First-principles data

formula & symmetry & system & observed & method & remark & result \\
\hline
KAg2SbS3 & P-1 & - & - & rev-vdW-DF2 & - & unit-cell edge length a 6.734 Å; unit cell dimension b 9.435 Å; c-axis lattice parameter 10.812 Å; angle between the b and c axes 90.27 °; interaxial angle β 93.31 °; unit-cell parameter γ 90.98 ° \\
Nd$_{10}$OSe$_{14}$ & I4$_{1}$/acd & - & a = 15.598, c = 20.629 Å (293 K, diffraction) & PBEsol & - & c-axis lattice parameter 20.499 Å \\
B3 aluminium phosphide & - & at the r2SCAN geometry & refractive index = 3.027 (zincblende, 300 K) & r2SCAN with independent particles and HSE06's gap, at long wavelengths & - & optical refractive index 2.71; birefringence 0.000 \\
hexagonal copper monoselenide & - & - & a = 3.939, c = 17.25 Å (α, klockmannite, sub-cell, X-ray diffraction) & vdW-DF3-opt2 & - & unit-cell edge length a 4.005 Å; c-axis lattice parameter 17.361 Å \\
CsMnBr$_{3}$ (cesium manganese tribromide) & P6$_{3}$/mmc & - & - & revPBE & - & bulk elastic modulus 8 GPa \\
B19 PtMo & - & - & - & HSE06 & - & formation energy per atom -0.35 eV/atom \\
wurtzite CdS & P63mc & on the r2SCAN+rVV10 structure & refractive index = 2.506 (greenockite, at 589 nm, anisotropic crystal), size of the birefringence = 0.017 (single crystal, at 1400 nm) & r2SCAN+rVV10 with independent particles and r2SCAN+rVV10's gap & at long wavelengths & optical refractive index 2.38; birefringence 0.00785 \\
yttrium hypocarbide electride & R$\bar{3}$m & - & - & MACE-MPA-0 (a learned potential that was trained on PBE), at its own relaxed structure and not DFT's & - & formation energy per atom -0.29 eV/atom \\
Na2Ga2GeS6 & Fdd2 & - & a = 12.405, b = 22.73, c = 7.274 Å (single crystal, 293 K, single-crystal X-ray diffraction, on the paper's own axes) & RPBE & - & unit-cell edge length a 12.751 Å; unit cell dimension b 23.458 Å; c-axis lattice parameter 7.677 Å \\
CsCl-type MgY & - & - & volume = 27.37 Å³/atom (diffraction) & BLYP & - & volume 28.0 Å³ per atom \\
monoclinic lanthanum orthoniobate & - & - & a = 7.358, b = 11.538, c = 5.213 Å (single crystal, single-crystal X-ray diffraction, on the paper's own axes) & r2SCAN+D4 & - & unit-cell edge length a 7.364 Å; unit cell dimension b 11.511 Å; c-axis lattice parameter 5.217 Å; interaxial angle β 131.25 ° \\
hambergite (Be$_{2}$BO$_{4}$H) & - & - & refractive index = 1.59 (hambergite, at 589 nm, mean refractive index), size of the birefringence = 0.072 (hambergite, single crystal, at 589 nm, natural mineral) & PBE & of the electrons alone, at long wavelengths & optical refractive index 1.62; birefringence 0.0825 \\
rock salt tantalum monocarbide & Fm$\bar{3}$m & - & formation enthalpy = -35 kcal/mol (298 K) & BLYP & - & formation energy per atom -0.51 eV/atom \\
wakefieldite (cerium orthovanadate) & - & - & a = 7.383, c = 6.485 Å (zircon, powder, XRD) & BEEF-vdW & - & unit-cell edge length a 7.470 Å; c-axis lattice parameter 6.558 Å \\
C15 LuRh2 & Fd-3m & - & volume = 17.04 Å³/atom (diffraction) & r2SCAN & - & volume 17.0 Å³ per atom \\
yttrium cobalt boride (YCo$_{3}$B$_{2}$) & P6/mmm & - & Debye temperature = 573 K (calorimetric, specific heat) & vdW-DF-cx & - & longitudinal elastic wave velocity 7.27 km s⁻¹; transverse acoustic velocity 4.19 km s⁻¹; T$_{Debye}$ 629 K \\
o-silicon monophosphide & - & - & a = 3.526, b = 20.563, c = 13.666 Å (293 K, diffraction, on the paper's own axes) & r2SCAN+rVV10 & - & unit-cell edge length a 3.518 Å; unit cell dimension b 20.508 Å; c-axis lattice parameter 13.827 Å \\
MoSi2-type Al$_{2}$Os & - & - & - & r2SCAN+rVV10 & - & formation energy per atom -0.61 eV/atom \\
Cs2NaBiCl6 & Fm-3m & - & - & r2SCAN+D3 & - & calculated minimum vertical gap between the valence and conduction bands 4.37 eV \\
Bi$_{2}$MnTe$_{4}$ (manganese bismuth telluride) & R$\bar{3}$m & - & band gap = 0.17 eV (single crystal, 30 K, infrared interband onset) & PBE & - & calculated minimum vertical gap between the valence and conduction bands 0.89 eV \\
La-Ni compound LaNi & Cmcm & - & a = 3.907, b = 10.81, c = 4.396 Å (on the paper's own axes) & PBE & - & unit-cell edge length a 3.864 Å; unit cell dimension b 10.930 Å; c-axis lattice parameter 4.369 Å \\
SrAuSi3 & I4mm & - & - & HSE06 & - & formation energy per atom -0.34 eV/atom \\
chalcopyrite AgGaSe2 & I-42d & on the r2SCAN structure & electronic permittivity = 6.8 (298 K) & r2SCAN with independent particles and r2SCAN's gap & - & electronic contribution to the dielectric constant 8.00 \\
Ruddlesden-Popper distrontium titanate & I4/mmm & - & static permittivity = 42 (polycrystal, microwave dielectric measurement) & PBE & - & total (electronic + ionic) dielectric constant 125.0 \\